How well do first-principles methods describe C2H14CuF8N2O4V2 (P-1)?

Volume. In the lab it is 9.03 Å³/atom (100 K, diffraction). Calculations give 8.73 Å³/atom with r2SCAN+U+rVV10.